Computed values

Formula; Space group; System; Functional; Remark; Result; measured
monoclinic ordered BaYAgSTe1.5Se0.5; Cm; -; HSE06 hybrid DFT; -; calculated energy band gap 1.43 eV; -
orthorhombic Ni2CuFe3Ge2; Fmmm; -; DFT (PBEsol); -; "DOS within ~0.2 eV of E_F 0.673 states/eV per atom; spin polarization ratio near the Fermi energy -43.99 %; modulus of rigidity (Hill average) 74.87 GPa; aggregate Young's modulus Y (VRH) 199.3 GPa; largest atomic spin magnetic moment 2.094 μ_B; Poisson's ratio (Voigt–Reuss–Hill average) 0.331"; -
orthorhombic NbB4; Immm; -; PET-OMat-S (machine-learned potential); -; V/N 9.2 Å^3/atom; -
TaTiMoRh; P4mm; -; HSE06 hybrid DFT; -; enthalpy of formation -0.56 eV per atom; -
Rb2ThCl4IBr; Cm; on the lattice of Cs2ThCl4IBr; r2SCAN meta-GGA; -; calculated minimum vertical band gap 4.312 eV; -
InTi2C MAX phase; -; -; DFT-LDA; -; DOS within ~0.2 eV of E_F 0.317 states/eV per atom; -
trigonal Pb2BeSSe2; P-3m1; -; TM; -; V/N 22.6 Å^3/atom; -
chalcopyrite AgAlSe2; I-42d; -; r2SCAN meta-GGA; -; "a-axis length 6.003 Å; c lattice constant 10.93 Å; density ρ 4.938 g/cm3; average distance from each atom to its closest neighbor 2.464 Å"; a = 5.968 Å, density 5.07 g/cm³ (chalcopyrite, X-ray)
tetragonal GaLa2Ca; P4mm; -; HISS; -; calculated energy band gap 0.00 eV; -
monoclinic NiCo2Fe3; P2/m; -; PBEsol+SOC; -; net magnetic moment μ 1.99 μB/atom; -
monoclinic ordered Ba0.5Sr1.5MgP2; Cm; -; DFT-LDA; doubtful: it includes the strain energy of another functional's geometry; ΔE_mix vs. Cmc21 Ba2MgP2 and Cmc21 Sr2MgP2 15.86 meV per atom; -
monoclinic ordered TiTa0.5Nb0.5C2; P2/m; -; PET-OMat-S (machine-learned potential); -; V/N 10.8 Å^3/atom; -
trigonal Zn2InNi2Ca; P-3m1; -; DFT-LDA; doubtful: it includes the strain energy of another functional's geometry; enthalpy of formation -0.20 eV per atom; -
hexagonal LuC8; P6/mmm; -; optB86b-vdW; -; enthalpy of formation 0.02 eV per atom; -
cubic CuNiTiMg; F-43m; -; SCAN; -; "DOS within ~0.2 eV of E_F 0.761 states/eV per atom; Fermi-surface average of v_F 3.590 10⁵ m/s"; -
orthorhombic CuLa2AsS5; Ima2; at the lattice parameters of La2CuSbS5; HISS; -; calculated energy band gap 2.94 eV; -